EAM (force field) gives B2 PdAl [Pm-3m] an elastic constant C11 of 51.13 GPa, an elastic constant C12 of 95.93 GPa and an elastic constant C44 of 42.91 GPa.
As measured, PdTe2 (Cd(OH)2 (C6) type, P-3m1) has a density of 8.33 g/cm³ (single crystal, pycnometry). rVV10 predicts that PdTe2 [Pbca] has a density of 7.746 g/cm³, a mean distance to the nearest neighbour of 2.795 Å, a lattice constant a of 6.757 Å, a lattice constant b of 6.780 Å and a mean distance from the Te site to its 3 nearest neighbours of 2.800 Å.
GFN1-xTB (tight binding) predicts that ordered In0.6Ga0.4N [Cm] (remark: without LO-TO splitting) has a top optical phonon of 475 cm-1.
In the lab, unstrained AgAlTe2 (I-42d) shows a band gap of 2.27 eV. rev-vdW-DF2 predicts that AgAlTe2 [I-42d] (+1.6% biaxial strain in the (001) plane, other dimensions held) has a calculated band gap of 0.90 eV.
rev-vdW-DF2 gives ordered VW0.5Mo0.5Te4 [Pmm2] a lattice constant a of 3.561 Å, a lattice constant b of 13.58 Å, a lattice constant c of 6.176 Å, a density of 7.798 g/cm³, a mean distance to the nearest neighbour of 2.693 Å and a shortest distance from Te to its first shell of neighbours of 2.680 Å.
PBE+D3(BJ) gives PbCaF4 [R-3m] an elastic Debye temperature of 291.2 K.
DFT-PBEsol gives Mn2PtPd [Pmmm] (remark: not the ground state) a volume of 14.5 Å³/atom.
BLYP predicts that BaFe2HfO6 [P4/mmm] (remark: doubtful: it includes the strain energy of another functional's geometry) has an energy of formation of -2.02 eV/atom.
DFT-PBEsol predicts that SiO2 [P6_422] ((0001) biaxial strain, ε∥ = +4.5%, ε⊥ = 0) has an energy relative to the unstrained cell of 46.36 meV/atom and a mean in-plane stress, positive in tension of 11.68 GPa.
DFT-PBE gives Dy3CoGaSe7 [P6_3] a lattice constant a of 9.954 Å and a lattice constant c of 6.499 Å.
rigid-ion Morse (force field) predicts that ordered Zr0.5Ti0.5O2 [I-4m2] (under biaxial strain of +1% in the (001) plane) has an energy relative to the unstrained cell of 3.222 meV/atom and a mean in-plane stress, positive in tension of 3.954 GPa.
DFT (r2SCAN) gives TiTaC2 [Pmmn] (+4.5% shear, axes [001] and [100]) a lowest optical phonon at the zone centre (negative if imaginary) of 111.3 cm⁻¹.
SevenNet-0+D3(BJ) (machine-learned potential) predicts that ordered Cd0.5Zn0.5S0.75Se0.25 [R3m] (+3% axial strain in the [0001] direction) has an energy relative to the unstrained cell of 5.226 meV/atom and a uniaxial stress, positive in tension of 2.494 GPa.
DFT-PBE gives V4CN3 [Cmmm] a volume of 8.8 Å³/atom.
SevenNet-l3i5 (machine-learned potential) predicts that Li2NiAlO4 [C2/m] (-0.75% biaxial strain in the (001) plane) has an energy relative to the unstrained cell of 0.671 meV/atom and a mean in-plane stress, positive in tension of -1.717 GPa.
LAK gives TiV2NbSi8 [Pmm2] a density of states within about 0.4 eV of the Fermi level of 0.438 states/eV per atom.
DFT-PBE gives Fe2NiB3 [Cmcm] a density of states within about 0.4 eV of the Fermi level of 0.549 states/eV per atom, a spin polarisation near the Fermi level of -21.76 % and a largest spin moment on one atom of 0.749 μB.
In experiments on unstrained LaRu2Ge2 (I4/mmm), a = 4.314, c = 10.129 Å (polycrystal, X-ray diffraction). DFT-PBEsol gives LaRu2Ge2 [I4/mmm] (-1% biaxial strain in the (110) plane) a lattice constant a of 4.262 Å, a lattice constant c of 9.952 Å, a density of 8.934 g/cm³, a mean distance to the nearest neighbour of 2.594 Å, a shortest distance from La to its first shell of neighbours of 3.272 Å and a longest distance from La to its first shell of neighbours of 3.644 Å.
RPBE gives CdHg2S3 [Imm2] a bulk modulus of 58 GPa.
PET-OMAD-S (machine-learned potential) predicts that Na2SiMoO6 [R-3] has a shear modulus (Hill average) of 129.7 GPa, a Young's modulus (Hill average) of 314.9 GPa, a Poisson's ratio (Hill average) of 0.213, a longitudinal speed of sound in a polycrystal of 8.949 km/s, a transverse speed of sound in a polycrystal of 5.402 km/s and an elastic Debye temperature of 827.1 K.
HSEsol predicts that NbV3Se8 [C2/m] has a net moment of 0.35 μB/atom.
DFT (r2SCAN) gives PbSiGe2 [P3m1] (+1.5% biaxial strain in the (0001) plane) a calculated band gap of 0.00 eV.
optB88-vdW gives AuInClBr [Amm2] a volume of 25.8 Å³/atom.
PET-MAD-S 1.6 (machine-learned potential) predicts that ordered InP0.75As0.25 [Pmm2] has a lowest optical phonon at the zone centre (negative if imaginary) of 54.84 cm⁻¹.